Calculated properties

Crystal, Space group, Case, Method, Remark, Result, experimental value
Fe2RuNi, P2/m, -, SevenNet-l3i5 (machine-learned potential), -, lowest zone-center optical phonon frequency (negative if imaginary) -34.80 cm⁻¹, -
TaNbO4, P21/c, -, PBE, -, density of states within about 0.4 eV of the Fermi energy 0.752 states/eV per atom, -
YSc7N8, P2/m, -3% isotropic strain within the (001) plane, PET-OMat-S (machine-learned potential), -, volume 11.4 Å³/atom, -
CaCuS2, P4/mmm, -, MACE-MPA-0 (machine-learned potential), -, E_f -1.03 eV per atom, -
cristobalite-like GeSe2, I-42d, uniaxial [100] strain of -0.8%, PET-OMat-S (machine-learned potential), -, volume 29.8 Å³/atom, -
HfMoSTe3, P3m1, -, rev-vdW-DF2, -, theoretical band gap 0.00 eV, -
AlGaZnO4, R3m, -, CHGNet 0.3.0 (machine-learned potential), without LO-TO splitting, top zone-centre optical mode 650 cm⁻¹, -
Sc3InN4, R-3m, -0.8% isotropic strain within the (0001) plane, PBE, -, lattice parameter a 3.214 Å; length of lattice vector c 31.57 Å; density 5.394 g/cc; avg. NN distance r_NN 2.260 Å; shortest bond length from N to its first coordination sphere 2.240 Å; distance from nitrogen to the furthest atom in its first coordination sphere 2.322 Å, -
Au2Cu2InSb, I4mm, -, LDA, -, density of states within about 0.2 eV of the Fermi energy 0.313 states/eV per atom, -
Sr3Zr2SnO9, P4/mmm, -, rigid-ion Morse (force field), without LO-TO splitting, top zone-centre optical mode 901 cm⁻¹, -
SrCa3Zn2N4, Amm2, -, r²SCAN, doubtful, directional harmonic mean hole mass ⟨1/m_h*⟩⁻¹ 0.814 mₑ, -
PtNiSi2, Pmc21, uniaxial [001] strain of -1.5%, PBE, -, density of states within about 0.2 eV of the Fermi energy 0.251 states/eV per atom; strain-induced change in total energy 2.295 meV/atom; stress along the uniaxial loading direction (positive for tension) -3.433 GPa, -
HfVMnOs, F-43m, -, PBE, -, E_f -0.30 eV per atom, -
In2GaAl3N6, Cm, -, r²SCAN, -, theoretical band gap 1.85 eV, -
TiTa2Nb2Ru5, P4/mmm, external pressure of 7.5 GPa, SevenNet-0 (machine-learned potential), -, volume 15.4 Å³/atom, -
Co4B3, C2/c, uniaxial [001] strain of +1%, PBE, -, lattice parameter a 6.288 Å; b 4.886 Å; length of lattice vector c 7.723 Å; density 7.649 g/cc; avg. NN distance r_NN 1.968 Å; shortest bond length from Co to its first coordination sphere 2.011 Å, -
TlAlTe2, I4/mcm, -, PET-OMAD-S (machine-learned potential), -, shear modulus (VRH average) 15.82 GPa; aggregate Young's modulus Y (VRH) 39.53 GPa; elastic stiffness c11 40.39 GPa; elastic stiffness c12 15.88 GPa; elastic stiffness c13 15.82 GPa; elastic stiffness c33 65.54 GPa, -
ScPdZnAl, F-43m, -, PW91, -, E_f -0.71 eV per atom, -
orthorhombic Co2P, -, "uniaxially strained by -2.25% along [001], zero transverse strain", SevenNet-0 (machine-learned potential), -, strain-induced change in total energy 5.452 meV/atom; stress along the uniaxial loading direction (positive for tension) -7.573 GPa, -
corundum-type Ti2O3, -, -, rVV10, -, volume 10.7 Å³/atom, volume 10.53 Å³/atom (diffraction)
InSbTe3, -, 2D sheet, PBEsol, -, avg. NN distance r_NN 2.961 Å; separation of the outermost nuclei along the surface normal 7.056 Å; lattice parameter a 4.245 Å; average Te-site bond length (first coordination sphere) 3.024 Å, -
Y2GaN3, P-3m1, at 10 GPa, PBE, -, theoretical band gap 0.83 eV, -
BaHfAu8Sb4, C2/m, -, PBE, -, theoretical band gap 0.00 eV, -
NaLiHg, P-6m2, on the lattice of NaAuHg, PBE, -, bulk modulus 21 GPa, -